Calculated properties

[vdW-DF3-opt1] tetragonal Zr2N2O (I4/mmm) (remark: without LO-TO splitting): highest zone-center phonon frequency = 752 cm-1
[DFT (LDA)] rhombohedral TlBiSe2 (R3m): volume = 28 Å³/atom
[PET-OMat-S (machine-learned potential)] Hf5SnSe12 (F222): formation energy = -1.1 eV/atom
[hybrid DFT (HSE06)] tetragonal IrPt4 (I4/m), uniaxially strained by +1% along [110]: volume = 15 Å³/atom
[DFT (PBEsol)] tetragonal HfAg2Au (I4/mmm): bulk modulus = 149 GPa
[hybrid DFT (HSE06)] tetragonal Ti4IrAg (P4/mmm): density of states within about 0.2 eV of the Fermi level = 0.341 states/eV per atom, shear modulus (Hill average) = 84.02 GPa, Young's modulus (Hill average) = 212.3 GPa, elastic constant C11 = 304.1 GPa, elastic constant C12 = 69.90 GPa, elastic constant C13 = 111.1 GPa
[SOGGA] monoclinic ordered Hg0.25Zn0.75S0.5Se0.5 (Pm), [100] axis strained by +3%, remaining dimensions unchanged: energy relative to the unstrained cell = 7.122 meV/atom, uniaxial stress, positive in tension = 3.551 GPa
[DFT (PBEsol)] rhombohedral CaAl2SnO6 (R3): mean electron effective mass = 0.38 m_e
[SevenNet-l3i5 (machine-learned potential)] cubic TiW2 (Fd-3m): formation energy = 0.0 eV/atom
[rVV10] monoclinic MgGeO3 (P2_1/m), +3.6% biaxial strain in (001), no Poisson relaxation: energy relative to the unstrained cell = 25.48 meV/atom, mean in-plane stress, positive in tension = 8.434 GPa
[AM05] cubic LaAlF6 (Fm-3m): formation energy = -3.8 eV/atom
[PET-OMat-S (machine-learned potential)] Rb2AgIrCl6 (P-3m1): formation energy = -1.3 eV/atom
[HSE06+D3(BJ)] triclinic SbP3O4F4 (P1) (remark: without LO-TO splitting): highest zone-center phonon frequency = 1013 cm-1
[DFT (LDA)] In2Ga5P3As4 (R3m): theoretical band gap = 0.3 eV
[MACE-MPA-0 (machine-learned potential)] monoclinic Ca2LaBiO6 (C2/m): formation energy = -2.5 eV/atom
[DFT (PBEsol)] PdCu (P-6m2): volume = 13 Å³/atom; vs expt.: PdCu (Pm-3m): volume 13.34 Å³/atom (diffraction)
[DFT (LDA)] tetragonal KNaZnTe2 (I-4m2): shear modulus (Hill average) = 8.99 GPa, Young's modulus (Hill average) = 24.07 GPa, elastic constant C11 = 48.57 GPa, elastic constant C12 = 14.94 GPa, elastic constant C13 = 13.25 GPa
[mBEEF] RbKAuBi (Ama2): formation energy = -0.5 eV/atom
[WC] tetragonal TaAgAl (P4/nmm): theoretical band gap = 0.0 eV
[hybrid DFT (HSE06)] orthorhombic WNi2 (Immm), biaxially strained by +1% in the (001) plane (remark: without LO-TO splitting): highest zone-center phonon frequency = 273 cm-1
[r2SCAN+D3(BJ)] Zr3S3Se2Te (P3m1), -2.4% biaxial strain in the (0001) plane: lattice constant a = 3.662 Å, lattice constant c = 18.62 Å, density = 5.033 g/cm³, mean distance to the nearest neighbour = 2.625 Å, shortest distance from Se to its first shell of neighbours = 2.639 Å, longest distance from Se to its first shell of neighbours = 2.681 Å
[SCAN] hexagonal KIrTe2 (P6_3/mmc): mean electron effective mass = 0.27 m_e
[hybrid DFT (HSE06)] orthorhombic BaSnZnSb2 (Cmc2_1), under 1 GPa: theoretical band gap = 0.0 eV
[r2SCAN+D3(BJ)] Ca4MgZnO6 (C2/m) (remark: doubtful: it includes the strain energy of another functional's geometry): energy of mixing from Ca2ZnO3 and Ca2MgO3 in the P-3m1 structure = 0.047 meV/atom